* Ga4C2SSe [I-4], on the lattice of Al4C2SSe: mBJ computed smallest direct gap 2.286 eV
* ordered Si0.25Ge0.75O2 [P2/m]: r2SCAN computed smallest direct gap 3.175 eV
* Ca3SiO [Imma], (001) plane strained biaxially by +2%, remaining dimensions unchanged: PBEsol (remark: doubtful: the gap is so narrow that the bands may be crossed or inverted) computed smallest direct gap 0.054 eV [measured: unstrained Ca3SiO (Imma): band gap 0.87 eV (powder, diffuse reflectance)]
* Sb2O3 (antimony sesquioxide) [P21/c], (010) biaxial strain, ε = -3.6%: evGW0@r²SCAN computed smallest direct gap 3.692 eV [measured: Sb2O3 (Pccn): optical gap 3.32 eV (taking the transition as direct, at an unstated temperature, by diffuse reflectance, on a powder)]
* InGaO3 [R3c], (0001) biaxial strain, ε = +0.75%: HSE06 computed smallest direct gap 3.416 eV [measured: unstrained InGaO3 (β-Ga2O3 type, C2/m): band gap 3.3 eV (approximate)]
* BaHfN2O8 [C2/m]: PBEsol computed smallest direct gap 3.326 eV
* SrMg2N2 [P-3m1], (0001) biaxial strain, ε = -1%: r²SCAN0 computed smallest direct gap 4.126 eV, energy relative to the unstrained cell 2.334 meV/atom, mean in-plane stress, positive in tension -2.534 GPa
* K2Tl3InBr6 [C2], (001) biaxial strain, ε = +1%: LAK computed smallest direct gap 2.894 eV
* RbCdP [P63/mmc], on the lattice of KCdP: r²SCAN+rVV10+SOC computed smallest direct gap 0.893 eV
* CdAs2PbO6 [R3]: PBEsol computed smallest direct gap 1.298 eV
* CSbO3 [R-3m]: r²SCAN+D3(BJ)-ATM computed smallest direct gap 2.123 eV
* Sn3Te2I2 [C2/m]: r2SCAN computed smallest direct gap 0.806 eV
* LiScSn2O6 [R3]: ωB97X computed smallest direct gap 9.347 eV
* RbKO2 [C2/c], +2.25% uniaxial strain along [001]: HSE06 computed smallest direct gap 3.703 eV, energy relative to the unstrained cell 1.064 meV/atom, uniaxial stress, positive in tension 0.743 GPa
* Cu2HgSiSe4 [I-42m], (001) biaxial strain, ε = -4.5%: SCAN computed smallest direct gap 0.451 eV
* AgTlSe [Pnma]: SCAN computed smallest direct gap 0.808 eV
* Bi3AsSe6 [R3m]: GW (G0W0@HSE06) computed smallest direct gap 0.427 eV
* Sn3Pt2S8Se2 [P3m1], -1% uniaxial deformation along [11-20]: DD-r²SCANH computed smallest direct gap 2.180 eV
* In2GaP3 [I-4m2]: HSE06 computed smallest direct gap 1.662 eV
* RuSe2 (ruthenium diselenide) [C2/m]: HSE06+D3(BJ) (remark: doubtful: the gap is so narrow that the bands may be crossed or inverted) computed smallest direct gap 0.422 eV
* LiBeP [P4/nmm], uniaxially strained by +1.5% along [001], zero transverse strain: GW (G0W0@PBE) computed smallest direct gap 2.415 eV
* Ba2SrCl6 [P-62m]: HSE06 computed smallest direct gap 5.743 eV
* TeS2 (tellurium disulfide) [C2]: evGW0@r²SCAN computed smallest direct gap 3.040 eV
* alpha-cristobalite silicon(IV) oxide [P41212]: mTASK computed smallest direct gap 9.365 eV [measured: SiO2 (P42/mnm): optical gap 8.75 eV (single crystal, 290 K, optical absorption threshold)]